DFT results

CoS (space group P42/mnm) | r²SCAN | modulus of rigidity: 26 GPa | tensile modulus: 67 GPa
LiMo4Co5Ge5 (space group I-4, No. 82) | r2SCAN+rVV10 | modulus of rigidity: 99 GPa | tensile modulus: 253 GPa
TiPd2Zn (space group Fm-3m) | PBEsol | modulus of rigidity: 33 GPa | tensile modulus: 93 GPa
AgInS2 (silver indium sulfide) (space group R-3m, No. 166) | r²SCAN | modulus of rigidity: 21 GPa | tensile modulus: 57 GPa
CrMn3Al2B4 (space group Pmm2, No. 25) | r²SCAN | modulus of rigidity: 156 GPa | tensile modulus: 355 GPa
WMn (space group Pm-3m, No. 221) | r²SCAN | modulus of rigidity: 60 GPa | tensile modulus: 163 GPa
Ti4O7 (space group P1) | r2SCAN+U | modulus of rigidity: 83 GPa | tensile modulus: 218 GPa
Sm2Cr2Co15 (space group R-3m, No. 166) | r²SCAN | modulus of rigidity: 60 GPa | tensile modulus: 159 GPa
ZnMoO3 (space group R-3c, No. 167) | r2SCAN+U | modulus of rigidity: 74 GPa | tensile modulus: 199 GPa
Pd3H2 (space group P-3m1, No. 164) | r²SCAN | modulus of rigidity: 33 GPa | tensile modulus: 94 GPa
FeNb5O14 (space group C2/m, No. 12) | r²SCAN | modulus of rigidity: 59 GPa | tensile modulus: 157 GPa
RhPdCu2 (space group Fm-3m, No. 225) | r²SCAN | modulus of rigidity: 35 GPa | tensile modulus: 99 GPa
Co2Pd16Ge9 (space group Amm2, No. 38) | r²SCAN | modulus of rigidity: 41 GPa | tensile modulus: 114 GPa
Y2Mn2O3S2 (space group I-4m2) | r²SCAN | modulus of rigidity: 38 GPa | tensile modulus: 100 GPa
Ta5PtC4 (space group P63/mmc, No. 194) | PBEsol | modulus of rigidity: 141.3 GPa | tensile modulus: 368 GPa
NaMg6NiO8 (space group I4/mmm, No. 139) | r2SCAN+U | modulus of rigidity: 112 GPa | tensile modulus: 273 GPa
Ni4Pd4Cu (space group I4/mmm, No. 139) | PBEsol | modulus of rigidity: 74 GPa | tensile modulus: 199 GPa
Bi2O3 (bismuth oxide) (space group P42, No. 77) | r²SCAN | modulus of rigidity: 8 GPa | tensile modulus: 20 GPa; vs observed: Bi2O3 (β (tetragonal)): Young's modulus = 90 GPa (490 nm film on fused quartz, (021) oriented, nanoindentation)
Rh3V2O10 (space group P42/mnm) | r²SCAN | modulus of rigidity: 94 GPa | tensile modulus: 250 GPa
spinel MgSc2Se4 (space group Fd-3m) | r²SCAN | modulus of rigidity: 23 GPa | tensile modulus: 63 GPa
CrSBr (chromium sulfide bromide) (space group Pmmn, No. 59) | r2SCAN+rVV10 | modulus of rigidity: 26 GPa | tensile modulus: 61 GPa
Pd7RhSe4S4 (space group P-4, No. 81) | r²SCAN | modulus of rigidity: 29 GPa | tensile modulus: 79 GPa
Li2MgIn2VO6 (space group C2/m, No. 12) | r2SCAN+U | modulus of rigidity: 70 GPa | tensile modulus: 178 GPa
BaNi2N2 (space group I4/mcm, No. 140) | r²SCAN | modulus of rigidity: 37 GPa | tensile modulus: 99 GPa
AgMnFeO4 (space group P2/m) | r2SCAN+U | modulus of rigidity: 30 GPa | tensile modulus: 80 GPa
Mg2Ta8VBe36C28 (space group P4/mmm) | r²SCAN | modulus of rigidity: 210 GPa | tensile modulus: 478 GPa
Co3RhBi4 (space group P-3m1, No. 164) | r2SCAN+rVV10 | modulus of rigidity: 43 GPa | tensile modulus: 111 GPa
CrIrO5 (space group C2) | r²SCAN | modulus of rigidity: 94 GPa | tensile modulus: 239 GPa
Fe2Co4NiBe (space group P4/mmm, No. 123) | r²SCAN | modulus of rigidity: 104 GPa | tensile modulus: 266 GPa
BeO (beryllium oxide) (space group Pa-3, No. 205) | r²SCAN | modulus of rigidity: 153 GPa | tensile modulus: 366 GPa; vs observed: BeO (P63mc): shear modulus = 168 GPa (isotropic average of measured elastic constants), Young's modulus = 345 GPa
Cu4FeGa3Rh2O11 (space group P3m1) | r2SCAN+U | modulus of rigidity: 53 GPa | tensile modulus: 144 GPa
Li2NiMn2AlO8 (space group P21, No. 4) | r2SCAN+U | modulus of rigidity: 82 GPa | tensile modulus: 209 GPa